Formula & Space group & Case & Method & Remark & Result & experiment \\
\hline
C1 Ge2 & #119 & - & HSE & doubtful & calculated minimum direct energy gap 0.436 eV & - \\
Au1 Ba1 P3 Si2 & #11 & - & MS2 & - & calculated minimum direct energy gap 1.539 eV & - \\
Ba2 Bi2 O2 S3 & #12 & - & DD-r2SCANH & - & calculated minimum direct energy gap 2.677 eV & - \\
Li2Ta2SeS3 & P3m1 & +1.5% uniaxial strain along [1-100], other dimensions held & HISS & - & calculated minimum direct energy gap 1.676 eV & - \\
alpha-Bi$_2$SeO$_5$ & #39 & -0.8% [001] uniaxial strain & DFT-LDA & - & calculated minimum direct energy gap 2.844 eV & - \\
AuAlI4 & I-4 & - & HSE & - & calculated minimum direct energy gap 3.539 eV; hole conductivity effective mass (directional harmonic mean) 1.166 mₑ; G$_{VRH}$ 4.30 GPa; Hill-averaged Young's modulus 10.34 GPa; elastic modulus C$_{11}$ 9.37 GPa; elastic modulus C$_{12}$ 1.15 GPa & - \\
Cs1 H2 I1 & #59 & biaxially strained by +2.4% in the (001) plane, cell otherwise fixed & r²SCAN & - & calculated minimum direct energy gap 4.948 eV & - \\
F1 N1 Sr2 & #166 & - & HSE & - & calculated minimum direct energy gap 2.697 eV & - \\
Al2 As1 B2 P1 Sb2 & #5 & - & HSE & - & calculated minimum direct energy gap 0.942 eV & - \\
Ba2 S1 Te1 & #166 & - & WC & - & calculated minimum direct energy gap 1.861 eV & - \\
Hf1 O5 Sc2 & #15 & - & PBE0+SOC & - & calculated minimum direct energy gap 6.716 eV & - \\
Mg1 O8 Sc4 Zn1 & #160 & - & DD-r2SCANH & - & calculated minimum direct energy gap 6.904 eV & - \\
BaSr2HfSn2O9 & P3m1 & - & SCAN & - & calculated minimum direct energy gap 3.761 eV & - \\
Br1 Co1 O6 Sr1 & #149 & +0.5% [0001] uniaxial strain & GLLB-SC & - & calculated minimum direct energy gap 2.291 eV & - \\
Ca2 H6 Mg1 & #164 & - & WC & - & calculated minimum direct energy gap 2.439 eV & - \\
CsTlSe & P4/nmm & - & DFT-LDA & - & calculated minimum direct energy gap 0.867 eV & - \\
F2 O1 Se1 & #29 & at 4 GPa & rVV10 & - & calculated minimum direct energy gap 3.157 eV & - \\
C6 Si5 Sn1 & #156 & biaxially strained by -2.4% in the (0001) plane, cell otherwise fixed & DFT-LDA & - & calculated minimum direct energy gap 2.211 eV & - \\
Ge1 Sb1 Se3 & #148 & -0.5% [1-100] uniaxial strain & r2SCAN+D3(BJ) & - & calculated minimum direct energy gap 0.369 eV & - \\
Li2 Se2 Sn1 Sr1 Te2 & #42 & - & TM & - & calculated minimum direct energy gap 1.222 eV & - \\
Mg1 O2 Zn1 & #115 & +1% [001] uniaxial strain & B3LYP & - & calculated minimum direct energy gap 4.082 eV & Mg1 O2 Zn1 (alloy, P63mc): band gap 4.5 eV (film) \\
Hf1 O5 Y2 & #15 & - & HSE & - & calculated minimum direct energy gap 6.361 eV & - \\
Au1 Ba1 O4 & #2 & - & DD-r2SCANH & - & calculated minimum direct energy gap 2.820 eV & - \\
Ag3 Au1 Se2 & #155 & ε = +2% along [11-20], all other strain components zero & HSE & - & calculated minimum direct energy gap 1.213 eV; energy relative to the unstrained structure 1.686 meV per atom; uniaxial stress (tension positive) 1.198 GPa & unstrained Ag3 Au1 Se2 (I4132): band gap 0.9 eV (powder, diffuse reflectance) \\
Cs2CaCdP2 & P-4m2 & - & r2SCAN50 & - & calculated minimum direct energy gap 3.905 eV & - \\
Ge1 O8 Si2 Sn1 & #71 & - & B3LYP & - & calculated minimum direct energy gap 4.537 eV & - \\
Al1 As1 B2 P2 & #119 & +1% biaxial strain parallel to (001) & evGW0@r2SCAN & - & calculated minimum direct energy gap 1.654 eV & - \\
Mg3 Mo1 O6 & #146 & - & RS-DDH & - & calculated minimum direct energy gap 4.653 eV & - \\
Cl6 In1 Tl1 Zn1 & #149 & - & HSE & - & calculated minimum direct energy gap 4.646 eV & - \\
Al1 Lu1 O8 Ta2 & #65 & - & HSE & - & calculated minimum direct energy gap 4.066 eV & - \\
Ca1 Mg5 Se6 & #12 & - & PBE0 & - & calculated minimum direct energy gap 4.046 eV & - \\
Ag1 Br1 Cl3 Ga1 & #1 & +1% [100] uniaxial strain & HISS & - & calculated minimum direct energy gap 5.488 eV & - \\